First-principles data

* SrPtGa3 in I4mm, no. 107: PET-OMat-S (machine-learned potential) (remark: without LO-TO splitting) top optical phonon 192 cm⁻¹
* Ti2MoC2Si in P63mc, no. 186, neutral Si antisite on the C site (next to 3 Mo and 3 Ti), 48-atom cell: GGA-PBEsol density of states within about 0.4 eV of the Fermi level 0.334 states/eV per atom
* Co5Pt6Cu in Cmmm, no. 65: PET-OMat-S (machine-learned potential) shear modulus (Hill average) 90.48 GPa, Young's modulus (Hill average) 231.5 GPa, Poisson's ratio (Hill average) 0.279, longitudinal speed of sound in a polycrystal 4.349 km/s, transverse speed of sound in a polycrystal 2.407 km/s, elastic Debye temperature 334.9 K
* CsK4CuBi2 in R-3m: PET-OMat-S (machine-learned potential) bulk modulus 12 GPa
* ZrCo3Si2 in P6/mmm, no. 191, Ga on the Si site, 1 in 12: GGA-PBEsol density of states within about 0.4 eV of the Fermi level 0.682 states/eV per atom
* ordered W0.5Mo0.5Se0.5Te1.5 in Pm, no. 6, Bi on the Te site (site 3 of 6), 16.7% Bi: r2SCAN+D3(BJ) density of states within about 0.4 eV of the Fermi level 0.396 states/eV per atom
* Y3CuAl5(10-10) in P-62m, no. 189, 18.1 Å film: r2SCAN+D3(BJ)-ATM density of states within about 0.2 eV of the Fermi level 0.387 states/eV per atom
* Pb2MoO5 in I4mm: ωB97X calculated band gap 7.95 eV [measured: Pb2MoO5 (C2/m): band gap = 4.25 eV (single crystal, optical absorption edge)]